Ta$_3$MgH$_8$ in Pm$\bar{3}$m, No. 221 by r²SCAN => volume 7.8 Å³/atom
VBeK$_2$F$_6$ in Fm$\bar{3}$m, No. 225 by r2SCAN+U => volume 11.7 Å³/atom
cubic perovskite SnCaO$_3$ in Pm$\bar{3}$m, No. 221 by r²SCAN => volume 13.0 Å³/atom; vs expt.: volume = 10.97 Å³/atom (diffraction)
TaNF in Pmmn by r2SCAN+rVV10 => volume 12.6 Å³/atom
WTa$_2$K$_2$O$_9$ in Cm, No. 8 by r²SCAN => volume 13.1 Å³/atom
VBr$_2$ in P$\bar{3}$m1, No. 164 by r2SCAN+U+rVV10 => volume 25.6 Å³/atom
IrMgLi$_2$Si in R3m, No. 160 by GGA-PBE => volume 14.4 Å³/atom
SnK$_2$O$_2$ in Pbcn, No. 60 by r2SCAN+rVV10 => volume 21.4 Å³/atom
AlNi$_2$Si$_3$ in C222$_1$, No. 20 by r²SCAN => volume 12.9 Å³/atom
perovskite MnHgO$_3$ by r2SCAN+U => volume 10.7 Å³/atom
Cd$_2$SBr$_2$ in R$\bar{3}$m, No. 166 by HSE06+D3 => volume 24.3 Å³/atom
Rb2ZnF6 in Fm-3m by r²SCAN => volume 16.9 Å³/atom
Ti$_2$KSb$_2$H in P4/mmm, No. 123 by r2SCAN+rVV10 => volume 22.8 Å³/atom
Ir$_2$RbAs$_2$ in I4/mmm, No. 139 by r²SCAN => volume 22.8 Å³/atom
CdSnSeBr2 in Cmcm by r²SCAN => volume 29.6 Å³/atom
Tc$_2$BH in P$\bar{3}$m1, No. 164 by r²SCAN => volume 9.3 Å³/atom